Calculated properties

r2SCAN+rVV10 run on potassium niobium selenide KNb2Se4 [Pnnm] (remark: the magnetic order is undecided) finished: magnetic moment per atom = 0.00 μB/atom
evGW0 from r2SCAN run on lithium platinum sulfide Li2Pt3S4 [Immm] finished: lowest direct quasiparticle bandgap at the evGW₀ level = 1.94 eV
r2SCAN+U run on manganese palladium fluoride MnPdF4 [P2] finished: calculated smallest valence-to-conduction band separation at the same k-point = 1.26 eV
r2SCAN meta-GGA run on B2NU [R-3m] finished: magnetic moment per atom = 0.00 μB/atom
r2SCAN meta-GGA run on zirconium beryllium carbide Zr5Be2C5 [R-3m] finished: density = 6.28 g cm⁻³, cohesive energy Ec = 6.99 eV atom⁻¹, electronic DOS g(EF) = 0.118 per eV per atom
r2SCAN+U run on rubidium cobalt chloride RbCoCl4 [I4_1/a] finished: density = 2.56 g cm⁻³, decomposition energy (negative if stable) = 62 meV/atom
r2SCAN meta-GGA run on potassium sodium mercury telluride KNaHgTe2 [P2/m] finished: magnetic moment per atom = 0.00 μB/atom
G₀W₀@r2SCAN, before the exciton run on P2S6Ti [Fdd2] finished: calculated Eg (G0W0, no excitonic correction) = 2.62 eV
r2SCAN meta-GGA run on BrO3Rb [R3m] finished: density = 3.94 g cm⁻³, decomposition energy (negative if stable) = 134 meV/atom, cohesive energy Ec = 2.80 eV atom⁻¹
r2SCAN meta-GGA run on AsGeMn4 [P4mm] finished: largest site-resolved magnetic moment = 3.90 Bohr magnetons, magnetic polarization J = 0.00 T, magnitude of the spin polarization at the Fermi level = 0.0 %, energy of the lowest non-ferromagnetic order relative to the ferromagnetic state = -75 meV per magnetic atom
r2SCAN+rVV10 run on Bi2O5Se [Cc] finished: average volume per atom = 14.3 Å³/atom; vs lab value: Bi2O5Se (Aem2): volume 15.91 Å³/atom (293 K, diffraction)
r2SCAN meta-GGA run on bismuth tantalum oxide BiTaO4 [C2/c] finished: formation energy from the elements = -2.42 eV atom⁻¹
a fit to the RPA's screening (on r2SCAN's bands) run on KS4SiY [P2_1] finished: inverse screening radius = 1.26 Å⁻¹
r2SCAN meta-GGA run on Nb3Sb2Te5 [I-43m] finished: compression modulus = 98 GPa
vdW-DF3-opt2 run on AuIrS2 [P2/c] finished: magnetic moment per atom = 0.00 μB/atom
HSE06+D3 run on SSe5Sn2Zr2 [Pmn2_1] finished: calculated smallest valence-to-conduction band separation at the same k-point = 1.08 eV, density = 5.64 g cm⁻³, decomposition energy (negative if stable) = 27 meV/atom